Calculated properties

According to DFT (LDA), a freestanding sheet of AsSBr (space group #11) (2 monolayers) has a theoretical band gap of 1.37 eV. Measurements on bulk AsSBr (phase not stated) find an optical gap of 2.67 eV (absorption edge).

According to r2SCAN+D3(BJ), the ScTi₄In₅(1 1 0) surface (space group #123) (8.5 Å thin film) has a theoretical band gap of 0.00 eV.

According to DFT-r2SCAN, the Y₃Ir(1 0 0) surface (space group #62) (3.6 Å thin film) has a theoretical band gap of 0.00 eV. As measured, bulk Y3Ir (Pnma) has a band gap of 0 eV (metallic, no gap).

At the DFT-r2SCAN level, the Cu₄Al(1 0 1) surface (space group #87) (9.2 Å thin film) shows a theoretical band gap of 0.00 eV.